Computed values

[LAK] InN: calculated band gap = 0.24 eV [experimental value: band gap 0.7 eV (wurtzite, 298 K, approximate)]
[PW91] NaCl-type YSe: compression modulus = 80 GPa [experimental value: bulk modulus 82 GPa]
[HSEsol] SnS2, two-dimensional crystal: ionization potential = 7.37 eV
[HSE06 hybrid DFT] Mg2PCl in P-6m2, no. 187: calculated band gap = 2.04 eV
[MACE-MPA-0 (machine-learned potential)] TaRuO4 in P21/c, +1.2% uniaxial strain along [001]: total energy per atom referenced to zero strain = 1.245 meV per atom, tension-positive uniaxial stress = 3.168 GPa
[rigid-ion Morse (force field)] rutile GeO2 in P42/mnm, no. 136, -1.5% uniaxial strain along [001]: volume = 9.3 Å^3/atom [experimental value: unstrained GeO2 (P42/mnm): volume 9.26 Å³/atom (diffraction)]
[PET-OMat-S (machine-learned potential)] ordered Sn0.75Si0.25 in P63mc, no. 186: wavenumber of the lowest-lying optical phonon at the Brillouin zone centre (negative if imaginary) = 30.90 1/cm
[DFT (PBEsol)] ordered Sn0.875Si0.125 in P3m1, no. 156: volume = 34.6 Å^3/atom